Computed values

Q: What does MS2 give for B2 YRh (space group Pm-3m)?
A: The formation energy is -0.76 eV per atom.
Measurements on it find a formation enthalpy of -152 kJ/mol.

Q: What does GGA-PBEsol give for Bi4GeTe7 (space group #164)?
A: The formation energy is -0.19 eV per atom.
When Bi4GeTe7 (P-3m1) is measured, the formation enthalpy is -191 kJ/mol (quantitative DTA).